Q: What does HSE give for Ti₃Pd₄Si₄ in Immm (remark: doubtful: the average over energy may be far from the value at the Fermi level itself, and can even change the other way)?
A: The DOS near EF (about ±0.4 eV) is 0.305 states/eV per atom.

Task: estimate the r²SCAN result for MoNO₅ in C2/c (pressurized to 4 GPa).
Answer: length of lattice vector a 7.100 Å, b 6.550 Å, unit cell dimension c 7.179 Å, mass density 4.436 g/cm3, mean NN distance 1.512 Å and average nearest-neighbor distance at the 4-coordinate N site 1.372 Å

Q: What does r²SCAN give for AlBiSe in Pnma?
A: The enthalpy of formation is -0.53 eV/atom.

Q: What does PET-OMat-S (machine-learned potential) give for VCo3 in Pm-3m?
A: The V/N is 10.9 Å3/atom.
As measured, VCo3 (P6/mmm) has a volume of 11.21 Å³/atom (diffraction).

Q: What does r²SCAN give for Gd₂Ag₂In in P4/mbm?
A: The DOS near EF (about ±0.2 eV) is 0.530 states/eV per atom, the spin polarization around the Fermi energy is 8.58 %, the Hill shear modulus is 29.18 GPa, the aggregate Young's modulus Y (VRH) is 76.90 GPa, the elastic stiffness constant C11 is 105.0 GPa and the elastic stiffness constant C12 is 48.32 GPa.

Q: What does DFT-LDA give for Rb₂HfCl₄Br₂ in C2/m (remark: doubtful: it includes the strain energy of another functional's geometry)?
A: The enthalpy of formation is -2.08 eV/atom.

Task: estimate the DFT-LDA result for MnAl₂ in P4/mmm.
Answer: total magnetic moment per atom 0.24 μB per atom

Task: estimate the HSE result for Cu₂ZnGeS₄ in Ama2 (+1.5% (100) biaxial strain, out-of-plane dimension fixed).
Answer: DOS near EF (about ±0.4 eV) 0.115 states/eV per atom

Task: estimate the vdW-DF-C09 result for Ca₂Au₄Zn₃Ga in P4̄m2 (ε_[110] = -4.5%, uniaxial).
Answer: DOS near EF (about ±0.2 eV) 0.393 states/eV per atom

Task: estimate the rVV10 result for C₂₆H₁₂S₈ in P1̄.
Answer: V/N 12.6 Å3/atom
When it is measured, the volume is 12.85 Å³/atom (113 K, diffraction).

Task: estimate the TASK result for C₁₀H₁₀Ru in Pnma.
Answer: me* 2.06 mₑ

Q: What does r²SCAN give for HfTiCu in P4/nmm?
A: The V/N is 16.8 Å3/atom.